Simulation summary

According to HSE06, B₂NP (space group P-4m2) (remark: without LO-TO splitting) has a highest optical phonon frequency at Γ of 1015 cm-1. At the r2SCAN level, SrCoS₂O₈ (space group C2/m) shows a lowest zone-center optical phonon frequency (negative if imaginary) of -171.8 cm-1. According to HSE06, AuSn₂ (space group C2/m) has a V/N of 23.8 Å3/atom. When AuSn2 (Pbca) is measured, the volume is 23.88 Å³/atom (diffraction). According to AM05, LaSb2O4I (space group P4/mmm) (remark: without LO-TO splitting) has a highest optical phonon frequency at Γ of 494 cm-1. At the PBEsol level, LiAg (space group Fd-3m) shows an enthalpy of formation of -0.14 eV atom⁻¹. At the HSE06 level, Ga₆P₃SbAs₂ (space group Cm) shows a V/N of 22.5 Å3/atom. At the MACE-MPA-0 (machine-learned potential) level, Fe₆AlGe (space group P4/mmm) shows a Voigt–Reuss–Hill shear modulus of 56.56 GPa, a Young's modulus E in the Hill approximation of 152.4 GPa, a C11 of 190.8 GPa, a C12 of 151.3 GPa, a C13 of 156.5 GPa and a C33 of 190.6 GPa. At the r2SCAN level, CuNbF₆ (space group Fm-3m) shows an enthalpy of formation of -2.82 eV atom⁻¹. At the r²SCAN0 level, Ba₄Hg₂BiAsSb₂ (space group Pm) shows a calculated direct band gap of 1.203 eV. According to LDA, MgGa₂O₃Se (space group P1) has an electron band mass of 0.24 m_e. At the HSE12 level, SnSi₅Ge₄ (space group Imm2) shows an orientationally averaged effective hole mass (harmonic average) of 0.177 m_e and a formation energy referenced to the Imm2 phases of SnGe₉ and SnSi₉ of 22.05 meV/atom. According to PBEsol, rhombohedral lanthanum gallium oxide (-1% axial strain in the [0001] direction) has a V/N of 11.6 Å3/atom. Measurements on unstrained LaGaO3 (R-3c) find a volume of 11.91 Å³/atom (diffraction). According to r2SCAN, Y₂CuIn (space group Fm-3m) has an electronic DOS in a window of about ±0.2 eV centered on the Fermi energy of 0.649 states/eV per atom and an average vF of 3.124 10⁵ m/s. According to PBEsol, RaPbTeO₆ (space group P312) has a total (electronic + ionic) dielectric constant of 11.5. At the PET-OMAD-S (machine-learned potential) level, Li₂CsI₃ (space group P-4m2) (at p = 4 GPa) shows a V/N of 30.2 Å3/atom. At the PET-OMat-S (machine-learned potential) level, Sc₂InAl₂N₅ (space group C2/m) (+2% equibiaxial strain in (001)) shows a V/N of 10.9 Å3/atom.